{"formula": "O1-cobalt dioxide", "xc": "r2SCAN+U+rVV10", "formation energy from the elements [eV per atom]": -0.8}
{"formula": "CsNbN2", "sg": "Fd-3m", "xc": "r2SCAN", "formation energy from the elements [eV per atom]": -1.0}
{"formula": "Be5Te3Se2", "sg": "C2", "xc": "r2SCAN", "formation energy from the elements [eV per atom]": -0.6}
{"formula": "ZrTa2C3", "sg": "P-3m1", "xc": "PBEsol", "formation energy from the elements [eV per atom]": -0.8}
{"formula": "Ga2Si4O11", "sg": "P-1", "xc": "r2SCAN+rVV10", "formation energy from the elements [eV per atom]": -2.7}
{"formula": "cubic Laves phase YbNi2", "xc": "r2SCAN", "formation energy from the elements [eV per atom]": -0.3, "lab value": "formation enthalpy -0.3317 eV/atom (Knudsen effusion vapour pressures)"}
{"formula": "CdInPSe", "sg": "R3m", "xc": "r2SCAN+rVV10", "formation energy from the elements [eV per atom]": -0.5}
{"formula": "La3HfBi5", "sg": "P63/mcm", "xc": "r2SCAN+rVV10", "formation energy from the elements [eV per atom]": -1.0}
{"formula": "Tc2Si", "sg": "I4/mmm", "xc": "r2SCAN", "formation energy from the elements [eV per atom]": -0.4}
{"formula": "YSc2Pd3", "sg": "P4/mmm", "xc": "r2SCAN", "formation energy from the elements [eV per atom]": -0.9}
{"formula": "ThCu2In", "sg": "Fm-3m", "xc": "r2SCAN", "formation energy from the elements [eV per atom]": -0.3}
{"formula": "Ca2Cu(AsO4)2", "sg": "C2/m", "xc": "r2SCAN+U", "formation energy from the elements [eV per atom]": -2.1}
{"formula": "BaYAgSe3", "sg": "Cmcm", "xc": "r2SCANh", "formation energy from the elements [eV per atom]": -1.9}
{"formula": "AgCu2SbTe4", "sg": "I-42m", "xc": "HSEsol", "formation energy from the elements [eV per atom]": -0.1}
{"formula": "Y2O2(O2)", "sg": "P-3m1", "xc": "r2SCANh", "formation energy from the elements [eV per atom]": -3.1}
{"formula": "La2RhCu", "sg": "P21/m", "xc": "r2SCAN", "formation energy from the elements [eV per atom]": -0.5}
{"formula": "Sr3MoO6", "sg": "R-3", "xc": "r2SCAN", "formation energy from the elements [eV per atom]": -2.8}
{"formula": "Ca2CoTaO6", "sg": "P21/c", "xc": "r2SCAN+U", "formation energy from the elements [eV per atom]": -2.9}
{"formula": "Ba2HfO4", "sg": "I4/mmm", "xc": "r2SCAN0", "formation energy from the elements [eV per atom]": -3.5}
{"formula": "Cr2Mn3Ga", "sg": "P-3m1", "xc": "r2SCAN", "formation energy from the elements [eV per atom]": -0.1}
{"formula": "antiperovskite Nd3PbN", "sg": "Pm-3m", "xc": "r2SCAN", "formation energy from the elements [eV per atom]": -1.0}
{"formula": "PdAl4Si", "sg": "R-3m", "xc": "r2SCAN", "formation energy from the elements [eV per atom]": -0.3}
{"formula": "Ta2NiAs", "sg": "P21/m", "xc": "r2SCAN+rVV10", "formation energy from the elements [eV per atom]": -0.5}
{"formula": "Bi4O4Se3", "sg": "Amm2", "xc": "r2SCAN+rVV10", "formation energy from the elements [eV per atom]": -1.0}